AgF6KTi in No. 149 was studied in r²SCAN, where its formation energy equals -3.0 eV/atom.

arsenic triselenide in No. 12 (+3% uniaxial strain along [100], other dimensions held) was studied in HSE06+D3(BJ), where its calculated band gap equals 1.1 eV. In experiments on unstrained As2Se3 (amorphous), the optical gap is 1.8 eV (approximate).

CuP3Si2 in No. 44 was studied in r²SCAN, where its bulk modulus equals 106 GPa.

Ni2PtW in No. 119 was studied in EAM (force field), where its volume equals 13 Å³/atom.

Within r²SCAN, B2 RuV in No. 221 (-3% biaxial strain in the (111) plane, other dimensions held) is found to have a density of states within about 0.2 eV of the Fermi level of 1.382 states/eV per atom, a mean Fermi velocity of 3.469 10⁵ m/s, an energy relative to the unstrained cell of 49.40 meV/atom and a mean in-plane stress, positive in tension of -21.55 GPa.

AgAuO2 in Pmmm was studied in DFT-LDA, where its density of states within about 0.2 eV of the Fermi level equals 0.451 states/eV per atom, its mean Fermi velocity equals 3.132 10⁵ m/s, its Drude plasma energy (mean over directions) equals 3.134 eV and its resistivity times mean free path, ρλ (mean over directions) equals 17.47 10⁻¹⁶ Ω m².

Within optB88-vdW, K3RbCl4 in Cmmm is found to have a volume of 32 Å³/atom.

Ga2Se2SrTe2 in No. 66 was studied in r2SCAN+SOC, where its electron effective mass equals 0.34 m_e.

lanthanum oxide in No. 164 (at 8 GPa) was studied in r²SCAN, where its lattice constant a equals 3.896 Å, its lattice constant c equals 5.876 Å, its density equals 7.005 g/cm³, its mean distance to the nearest neighbour equals 2.403 Å and its mean distance from the La site to its 7 nearest neighbours equals 2.485 Å. In experiments on La2O3 (P-3m1 lanthanum oxide), a = 3.937, c = 6.132 Å (powder XRD). In experiments on La2O3 (P-3m1) at ambient pressure, the density is 6.51 g/cm³ (approximate).

Within r²SCAN, Ta5VC6 in P-3m1 is found to have a lattice constant a of 3.130 Å, a lattice constant c of 15.24 Å, a density of 13.20 g/cm³ and a mean distance to the nearest neighbour of 2.201 Å.

Within PBEsol0, MnGa2Se4 in I-42m is found to have a magnetic moment of 0.0 μB/atom.

Sr2CoAuP in P4/mmm was studied in PET-OMat-S (machine-learned potential), where its shear modulus (Hill average) equals 14.17 GPa, its Young's modulus (Hill average) equals 38.33 GPa, its elastic constant C11 equals 95.38 GPa, its elastic constant C12 equals 12.65 GPa, its elastic constant C13 equals 5.32 GPa and its elastic constant C33 equals 161.0 GPa.

Within HSE, La2Ni3Ge in P-6m2 (+1% biaxial strain in the (0001) plane) (remark: without LO-TO splitting) is found to have a highest zone-center phonon of 219 cm-1.

MnPtF6 in R-3 (+1% uniaxial strain along [11-20]) was studied in AM05, where its magnetic moment equals 0.0 μB/atom.

lutetium oxysulfide in No. 164 was studied in GGA-PBEsol, where its lowest optical phonon at the zone centre (negative if imaginary) equals 102.6 cm⁻¹, its mean electronic relative permittivity equals 5.425, its long-wavelength refractive index (mean over directions) equals 2.329 and its birefringence (extraordinary less ordinary index) equals -0.029.

tantalum disilicide in No. 63 (on the lattice of ZrSi2) was studied in DFT-LDA, where its density of states within about 0.2 eV of the Fermi level equals 0.454 states/eV per atom.

Within r²SCAN, BiGa4P2Sb in No. 115 (remark: without LO-TO splitting) is found to have a highest zone-center phonon of 338 cm-1.

CoRhRu2 in No. 10 was studied in DFT-LDA, where its formation energy equals 0.1 eV/atom.

YPdRhGe2 in I-4m2 was studied in HSE, where its volume equals 18 Å³/atom.

Within vdW-DF-C09, VPd2Cu in P4/mmm is found to have a volume of 13 Å³/atom.

Within GGA-PBEsol, HfS4Sn in No. 82 is found to have a formation energy of -0.7 eV/atom.

B4Pd7Pt in No. 8 was studied in r²SCAN, where its mean distance from Pd to its 3 nearest neighbours equals 2.128 Å and its mean distance from Pt to its 3 nearest neighbours equals 2.085 Å.

Within GGA-PBEsol, Fr2LuAgI2Br4 in I4/mmm is found to have a formation energy of -1.6 eV/atom.

Within PET-OMat-S+D3(BJ) (machine-learned potential), AuPbTeF in P4/nmm (at 6 GPa) is found to have a volume of 20 Å³/atom.

Ba2Mn2FeCoP4 in C222 was studied in GGA-PBEsol, where its longitudinal speed of sound in a polycrystal equals 5.401 km/s, its transverse speed of sound in a polycrystal equals 3.137 km/s and its elastic Debye temperature equals 400.1 K.

Within r²SCAN, VGa in Cmcm is found to have a volume of 14 Å³/atom.

Within r²SCAN, zincblende zinc sulfide (-2% uniaxial strain along [001]) is found to have a density of 4.156 g/cm³, a mean distance to the nearest neighbour of 2.330 Å, a shortest distance from S to its first shell of neighbours of 2.330 Å, a longest distance from S to its first shell of neighbours of 2.330 Å and a mean transverse strain of 0.762 %. In experiments on unstrained ZnS (sphalerite, F-43m), the density is 4 g/cm³ (specific gravity).

Within DFT-LDA, AuSb in No. 63 (remark: doubtful: it relaxed to a cell whose proportions differ from the given one's by over 8%) is found to have a volume of 23 Å³/atom.

Within GGA-PBEsol, CsRbTeZn in No. 216 is found to have a lowest optical phonon at the zone centre (negative if imaginary) of 40.35 cm⁻¹, a mean electronic relative permittivity of 6.802, a long-wavelength refractive index (mean over directions) of 2.608 and a birefringence (extraordinary less ordinary index) of 0.000.

Within DFT-LDA, scheelite-type strontium molybdate in No. 88 is found to have a volume of 14 Å³/atom. As measured, it has a volume of 14.64 Å³/atom (298 K, diffraction).

Within RS-DDH, Cs2TaOBr3Cl2 in Fmm2 is found to have a calculated band gap of 4.6 eV.

Within r²SCAN, TiGeSi in Cmmm is found to have a volume of 15 Å³/atom.